altaite (lead telluride), uniaxial strain ∥ [110]: +0.75%; WC; cell volume per atom: 34.0 Å³/atom [measured: unstrained PbTe (Fm-3m): volume = 33.90 Å³/atom (diffraction)]
CsRb2ReO4 in I-4; HISS; cell volume per atom: 22.2 Å³/atom
InCdCuS3 in Cm, no. 8; HISS; cell volume per atom: 22.5 Å³/atom
Rb3NbSe3Te in R3m; DFT (LDA); cell volume per atom: 33.7 Å³/atom
Pt2Mn in Immm, no. 71; DFT-HSE06 (remark: not the ground state); cell volume per atom: 15.4 Å³/atom
HfZrGe2O8 in Cm, at 15 GPa; SevenNet-l3i5 (machine-learned potential); cell volume per atom: 11.7 Å³/atom
Fr6H2BrCl3 in Cm, no. 8, under biaxial strain of +3% in the (100) plane; r2SCAN+SOC; cell volume per atom: 44.0 Å³/atom
VS in Pnma; DFT-PBEsol; cell volume per atom: 13.0 Å³/atom [measured: volume = 14.11 Å³/atom (diffraction)]
ordered Cd0.5Zn0.5S in P-4m2, no. 115, at 0.5 gigapascals; Stillinger-Weber (force field); cell volume per atom: 22.0 Å³/atom
wurtzite cadmium oxide; TPSS; cell volume per atom: 16.8 Å³/atom [measured: CdO (Fm-3m): volume = 12.94 Å³/atom (diffraction)]
ordered Ga0.8Al0.2Sb in Imm2, no. 44; DFT-r2SCAN; cell volume per atom: 29.0 Å³/atom
YCa2S3 in P-3m1, no. 164; DFT (LDA); cell volume per atom: 20.8 Å³/atom
BiLi2RbBr3Cl3 in P1, no. 1, under biaxial strain of +0.5% in the (100) plane; PET-MAD-S 1.6 (machine-learned potential); cell volume per atom: 32.4 Å³/atom
chalcopyrite InGaP2 in I-42d; MACE-MPA-0 (machine-learned potential); cell volume per atom: 23.7 Å³/atom
ordered ZnSiP0.5As1.5 in C2, no. 5; PET-OMat-S (machine-learned potential); cell volume per atom: 21.5 Å³/atom
ordered In0.4Ga0.6P0.6As0.4 in R3m, no. 160, under biaxial strain of +1.5% in the (11-20) plane; HSE03; cell volume per atom: 24.1 Å³/atom